C3H3F3NNaO3S (Pnma): calculated and measured properties

### Volume
| source | value | notes |
|---|---|---|
| r2SCAN+rVV10 | 11.94 Å³/atom | calculated |
| expt. | 12.63 Å³/atom | 173 K, diffraction |